Simulation summary

When Cu2MgSiS4 [Pmn21] (on the r2SCAN structure) is calculated with HISS, the calculated energy gap is 3.7 eV. Experimentally, it has a band gap of 3.2 eV (orthorhombic).
We ran vdW-DF2 on Sr₂Si₅N₈ [Pmn2₁, No. 31] and found that its calculated energy gap is 3.0 eV. Experiment gives Sr2Si5N8 (Pmn21) an optical gap of 4.4 eV (approximate, reflection spectrum).
We ran HSE06 on cubic SiB₆ and found that its calculated energy gap is 0.5 eV. When SiB6 (Pnnm) is measured, the band gap is 0.5 eV (approximate).
When rhombohedral Bi2Se3 [R-3m] is calculated with vdW-DF2, the calculated energy gap is 0.3 eV. Experimentally, it has a band gap of 0.27 eV (tetradymite, 298 K).
We ran optB86b-vdW on CsAg₅Te₃ [P4₂/mnm, No. 136] and found that its calculated energy gap is 0.0 eV.
When Mg₂GeSe₄ [Pnma, No. 62] (on the r2SCAN structure) is calculated with DD-r2SCANH with spin-orbit coupling, the calculated energy gap is 2.7 eV. When it is measured, the band gap is 2.02 eV (orthorhombic, single crystal).
We ran r2SCANh on monoclinic NaSbS₂ and found that its calculated energy gap is 1.7 eV. Experimentally, it has a band gap of 1.73 eV (monoclinic, powder, 300 K, UV-Vis diffuse reflectance).
We ran an optimally tuned hybrid with spin-orbit coupling on Ruddlesden-Popper Ba₂ZrS₄ (on the r2SCAN+rVV10 structure) and found that its calculated energy gap is 1.8 eV.
When Ba₃Dy₂P₄S₁₆ [Pbcn, No. 60] is calculated with optB88-vdW (remark: 4f levels left out), the calculated energy gap is 2.2 eV.
When BaGa4Se7 [Pc] is calculated with PBE0, the calculated energy gap is 3.2 eV. Measurements on it find a band gap of 2.64 eV.
We ran vdW-DF-cx on RhSi [P21/c] and found that its calculated energy gap is 0.0 eV.
When Ag₄V₂O₇ [Pbca, No. 61] (on the r2SCAN structure) is calculated with r2SCANh, the calculated energy gap is 2.5 eV.
When zinc-blende BeS [F4̄3m, No. 216] is calculated with r2SCAN+D3, the calculated energy gap is 3.5 eV. Measurements on it find a band gap of 5.5 eV.
We ran r2SCAN+U, corrected for spin-orbit coupling on BiMnO₃ [C2/c, No. 15] and found that its calculated energy gap is 0.3 eV. Experimentally, it has a band gap of 0.9 eV (monoclinic distorted perovskite, powder, soft X-ray emission and absorption).
We ran HSE06, corrected for spin-orbit coupling on HgCdSBr [Cmmm, No. 65] and found that its calculated energy gap is 0.0 eV. As measured, HgCdSBr (orthorhombic) has a band gap of 2.41 eV.
We ran GLLB-SC on cubic BAs [F4̄3m, No. 216] (on the r2SCAN structure) and found that its calculated energy gap is 1.7 eV. Experiment gives it a band gap of 1.82 eV (cubic (zinc blende), single crystal, 300 K, UV-visible absorption).
When HgCl2 [Pnma] (on the r2SCAN+rVV10 structure) is calculated with PBEsol with ACBN0's U's, the calculated energy gap is 4.0 eV. As measured, it has a band gap of 4.4 eV.
We ran vdW-DF-cx on Na₂Te [Fm3̄m, No. 225] and found that its calculated energy gap is 2.1 eV.
When RbBa₂P₅O₁₅ [Pc, No. 7] (on the r2SCAN structure) is calculated with G0W0@r2SCAN, the calculated energy gap is 8.8 eV.
When lacunar spinel GaNb₄S₈ is calculated with BLYP, the calculated energy gap is 0.0 eV. Experimentally, GaNb4S8 (F-43m) has a band gap of 0.13 eV (cubic lacunar spinel, single crystal, 300 K, infrared reflectivity).
When BaLa₂In₂S₇ [Pbam, No. 55] (on the r2SCAN structure) is calculated with CAM-B3LYP, the calculated energy gap is 4.9 eV.
When CuInTe2 [I-42d] (on the r2SCAN+rVV10 structure) is calculated with r2SCANh, the calculated energy gap is 1.0 eV. Experimentally, it has a band gap of 0.98 eV (chalcopyrite).
We ran HSE06 on InSb2Se4Br [C2/m] and found that its calculated energy gap is 1.7 eV. In experiments on it, the band gap is 1.35 eV (UV-vis diffuse reflectance).
We ran AM05 on Na3WO4Cl [P4/nmm] and found that its calculated energy gap is 4.7 eV.
We ran HSE06 on Cs₂Hg₃I₈ [Cm, No. 8] (on the r2SCAN+rVV10 structure) (remark: it relaxed far from the starting structure) and found that its calculated energy gap is 2.6 eV.
We ran SCAN on ErAG (Er₃Al₅O₁₂) (remark: 4f levels left out) and found that its calculated energy gap is 5.3 eV.
We ran HSE06 on gamma-CsPbI₃ and found that its calculated energy gap is 2.3 eV.
We ran HSE06 with spin-orbit coupling on orthorhombic ZnSiN₂ (on the r2SCAN structure) and found that its calculated energy gap is 4.8 eV.
When Y3Ga5O12 [Ia-3d] (on the r2SCAN structure) is calculated with mBJ, the calculated energy gap is 5.8 eV. Experimentally, it has a band gap of 6.6 eV (garnet, 298 K).
When alpha-BaZn₂As₂ [Pnma, No. 62] (on the r2SCAN structure) is calculated with G0W0@r2SCAN, the calculated energy gap is 0.9 eV. Measurements on BaZn2As2 (tetragonal ThCr2Si2-type (beta), I4/mmm) find a band gap of 0.23 eV (ceramic, four-probe dc conductivity).
When Li₂WO₄-I is calculated with vdW-DF-cx, the calculated energy gap is 5.1 eV. Experimentally, it has an optical gap of 3.5 eV (indirect allowed Tauc fit, UV-Vis Kubelka-Munk Tauc plot).
When KSb5S8 [Pc] is calculated with AM05, the calculated energy gap is 1.4 eV. As measured, it has an optical gap of 1.82 eV (crystalline).